Computed values

Compound; Symmetry; Case; Theory; Remark; Result; experimental value
B2 RuAl; Pm-3m; -2.25% biaxial strain in the (111) plane; DFT (PBE); -; "electronic density of states near the Fermi level (within about 0.2 eV) 0.777 states/eV per atom; mean Fermi velocity ⟨v_F⟩ 5.596 10⁵ m/s; intraband plasma frequency ω_p (isotropic average) 7.865 eV; in-plane Drude plasma frequency 7.938 eV; Drude plasma energy ħω_p along the c axis 7.716 eV; ρ × λ (directional average) 5.546 10⁻¹⁶ Ω m²"; -
AlRu₂Nb; #123; -; PET-OMAD-S (machine-learned potential); -; enthalpy of formation -0.57 eV per atom; -
Ga4P3N; P-43m; -; r²SCAN+D4; -; E_mix (ref. GaP and GaN, both F-43m) 166.3 meV per atom; -
Li2O; Fm-3m; -; DFT (PBEsol); without LO-TO splitting; highest Γ-point phonon frequency 535 cm⁻¹; highest zone-centre phonon = 520 cm⁻¹ (antifluorite, powder, Raman spectroscopy)
rock-salt caesium chloride; #225; -; r2SCAN meta-GGA; doubtful: it includes the strain energy of another functional's geometry; relative energy E_rel vs. the CsCl-type polymorph 2.24 meV per atom; -
ZnCdS₂; #115; under 2 GPa pressure; DFT (PBEsol); -; hole eff. mass (directional harmonic avg.) 0.321 m0; -
CdTi₂; #139; -; MACE-MPA-0 (machine-learned potential); -; average volume per atom 18.3 Å³/atom; volume = 18.36 Å³/atom (diffraction)
inverse perovskite InLa₃N; -; -; MACE-MPA-0 (machine-learned potential); -; K_0 63 GPa; -
CsCl-type InPd; -; -; DFT (PBEsol); -; enthalpy of formation -0.53 eV per atom; formation enthalpy = -122.8 kJ/mol, or -0.6364 eV/atom (powder, 320 K, liquid-tin solution calorimetry)
RbScS2; R-3m; -; DFT (PBEsol); -; "modulus of rigidity (Hill average) 32.52 GPa; Hill-averaged Young's modulus 80.77 GPa; C11 96.82 GPa; C12 27.59 GPa; C13 29.31 GPa"; -
IrCu; #123; -; r2SCAN meta-GGA; -; "ρ 16.20 g/cm3; ⟨d_NN⟩ 2.639 Å; mean bond length at the Ir site for 12-fold coordination 2.646 Å; mean bond length at the Cu site for 12-fold coordination 2.646 Å"; -
carbon; #166; biaxial ε_∥ = -1.5%, (0001) plane; DFT-LDA; -; average volume per atom 8.6 Å³/atom; unstrained C (Fd-3m): volume = 5.67 Å³/atom (293 K, diffraction)
rorisite (CaFCl); -; biaxial ε_∥ = -3%, (001) plane; PET-OMat-S (machine-learned potential); -; average volume per atom 18.2 Å³/atom; unstrained CaFCl (P4/nmm): volume = 17.23 Å³/atom (diffraction)
rock-salt BaSe; Fm-3m; +1% biaxial strain in the (001) plane; GW (G₀W₀@PBE); -; computed E_g 3.11 eV; unstrained BaSe (Fm-3m): band gap = 3.58 eV
nickeline (NiAs); P63/mmc; +1.5% uniaxial strain along [0001]; DFT (PBEsol); without LO-TO splitting; highest Γ-point phonon frequency 279 cm⁻¹; -
WC-type molybdenum monophosphide; -; -; WC; -; "electronic density of states near the Fermi level (within about 0.2 eV) 0.388 states/eV per atom; mean Fermi velocity ⟨v_F⟩ 6.254 10⁵ m/s"; -